Simulation summary

[M06-HF] antifluorite Mg2C: calculated bandgap = 5.29 eV
[LDA+SOC] Al1 Au4 Ga3 Zr4 (P-43m), +2% uniaxial strain along [001]: calculated bandgap = 0.38 eV
[DFT (LDA)] YCuP2Te6 (P-31c), on the lattice of YCuP2Se6: calculated bandgap = 0.00 eV
[HSE12] H1 Li3 Se1 (Pm-3m): calculated bandgap = 4.83 eV
[hybrid DFT (HSE06)] Ge3 N8 Si3 (R3), -0.75% biaxial strain in the (0001) plane: calculated bandgap = 4.76 eV
[r²SCAN-L] Cu4 Ge1 Si1 Ti3 (P-6): calculated bandgap = 0.00 eV
[hybrid DFT (HSE06)] Cl2 Cr1 F4 La1 (I4/mmm), spins ferromagnetic: calculated bandgap = 4.07 eV
[HSE12s] PtSn4 (Ccce): calculated bandgap = 0.00 eV; vs measured: band gap 0 eV (orthorhombic PtSn4 type, metallic, no gap)
[GW (G₀W₀@PBEsol)] zinc-blende GaN, -2.4% uniaxial strain along [110]: calculated bandgap = 2.86 eV; vs measured: unstrained GaN (zincblende, F-43m): band gap 3.23 eV (298 K)
[HSE06@PBE] Ge3 O8 Sn1 (C2/m): calculated bandgap = 3.14 eV
[DFT (LDA)] Ir1 Sr2 Zn1 (P21/m): calculated bandgap = 0.00 eV
[HSE06+D3(BJ)] P4 S3 Te3 (Cm): calculated bandgap = 0.67 eV